Calculated properties

With GGA-PBE, we obtain for InAlPAs (No. 25) (remark: doubtful) an average ε∞ of 10.77.
With GGA-PBEsol, we obtain for BeS2 (No. 66) (remark: doubtful) an average ε∞ of 7.672 and an isotropically averaged refractive index n(λ → ∞) of 2.770.
With GGA-PBE, we obtain for B3 AgBr (remark: doubtful) an average ε∞ of 4.415. Measurements on AgBr (Fm-3m) find an electronic permittivity of 4.62 (298 K).
Calculations on 3C-SiC (No. 216) (+1% biaxial strain in the (001) plane, other dimensions held) with GGA-PBE yield an average ε∞ of 7.063, an isotropically averaged refractive index n(λ → ∞) of 2.658 and a birefringence (ne − no) of -0.009. In experiments on unstrained SiC (3C, F-43m), the electronic permittivity is 6.52 (300 K). In experiments on unstrained SiC (cubic, F-43m), the refractive index is 2.65 (at 589 nm). In experiments on unstrained SiC (moissanite, P63mc), the size of the birefringence is 0.043 (synthetic).
Calculations on Li2SnN2 (No. 164) (+1.5% uniaxial strain along [0001], other dimensions held) with GGA-PBE yield an average ε∞ of 6.230, an isotropically averaged refractive index n(λ → ∞) of 2.496 and a birefringence (ne − no) of -0.282.
With GGA-PBEsol, we obtain for AlGaPAs (No. 26) (remark: doubtful) an average ε∞ of 10.27 and an isotropically averaged refractive index n(λ → ∞) of 3.204.
With LDA, we obtain for AlGa3N4 (No. 215) an average ε∞ of 5.491, an isotropically averaged refractive index n(λ → ∞) of 2.343 and a birefringence (ne − no) of 0.000.
With PBE+D3(BJ), we obtain for WMoS4 (No. 187) (+2.4% biaxial strain in the (0001) plane) (remark: doubtful) an average ε∞ of 12.55 and an isotropically averaged refractive index n(λ → ∞) of 3.543.
With GGA-PBEsol, we obtain for Al4AsSb3 (I-42m) (+2.4% biaxial strain in the (001) plane) (remark: doubtful) an average ε∞ of 11.93 and an isotropically averaged refractive index n(λ → ∞) of 3.454.
Calculations on LiYF2I2 (No. 160) with PBE+D3(BJ) yield an average ε∞ of 3.557 and an isotropically averaged refractive index n(λ → ∞) of 1.886.
With r²SCAN, we obtain for ScAlN2 (C2/m) (-3% uniaxial strain along [001]) an average ε∞ of 7.084.
With r2SCAN+D3(BJ)-ATM, we obtain for Ge2SiN4 (No. 9) (-3% uniaxial strain along [010]) an average ε∞ of 4.940 and an isotropically averaged refractive index n(λ → ∞) of 2.223.
Calculations on trigonal In2S3 (No. 164) with PBE+D3(BJ) (remark: doubtful) yield an average ε∞ of 7.971 and an isotropically averaged refractive index n(λ → ∞) of 2.823. When In2S3 (I41/amd) is measured, the electronic permittivity is 6.5. When In2S3 (γ, P-3m1) is measured, the refractive index is 3.06 (300 K, As-doped).
With GGA-PBEsol, we obtain for Sc4InGaN6 (No. 6) (remark: doubtful) an average ε∞ of 9.506.
With r²SCAN, we obtain for Li3SbO4 (No. 139) (+0.8% biaxial strain in the (001) plane) an average ε∞ of 3.812, an isotropically averaged refractive index n(λ → ∞) of 1.952 and a birefringence (ne − no) of -0.039.
With GGA-PBEsol, we obtain for trigonal K2GeF6 an average ε∞ of 2.103, an isotropically averaged refractive index n(λ → ∞) of 1.450 and a birefringence (ne − no) of -0.014. In the lab, it shows a refractive index of 1.381 (at 589 nm, least principal value).
Calculations on CdGeO3 (R-3c) (+1% biaxial strain in the (0001) plane) with GGA-PBEsol (remark: doubtful) yield an average ε∞ of 5.355 and an isotropically averaged refractive index n(λ → ∞) of 2.314.
With PBE+D3(BJ), we obtain for HfSnSSe3 (No. 156) (remark: doubtful) an average ε∞ of 10.42 and an isotropically averaged refractive index n(λ → ∞) of 3.229.
Calculations on Al3SbAs2 (No. 156) with GGA-PBEsol (remark: doubtful) yield an average ε∞ of 10.66.
With GGA-PBE, we obtain for Pb3S2Se (I4/mmm) (+2.4% biaxial strain in the (001) plane, other dimensions held) (remark: doubtful) an average ε∞ of 16.29 and an isotropically averaged refractive index n(λ → ∞) of 4.037.
Calculations on ThHf2O6 (No. 162) with GGA-PBEsol yield an average ε∞ of 4.566, an isotropically averaged refractive index n(λ → ∞) of 2.137 and a birefringence (ne − no) of -0.120.
Calculations on layered hexagonal AlN (P63/mmc) with GGA-PBE yield an average ε∞ of 4.664. In experiments on AlN (P63mc), the electronic permittivity is 4.6.
Calculations on CdF2 (No. 152) with GGA-PBE yield an average ε∞ of 3.043, an isotropically averaged refractive index n(λ → ∞) of 1.744 and a birefringence (ne − no) of 0.003. In the lab, CdF2 (C1 (fluorite), Fm-3m) shows a refractive index of 1.56 (at 589 nm). In the lab, CdF2 (Fm-3m) shows an electronic permittivity of 2.4.
Calculations on BeTe (F-43m) with GGA-PBE yield an average ε∞ of 7.482, an isotropically averaged refractive index n(λ → ∞) of 2.735 and a birefringence (ne − no) of 0.000. In the lab, it shows an electronic permittivity of 6.9 and a refractive index of 2.65 (at 589 nm).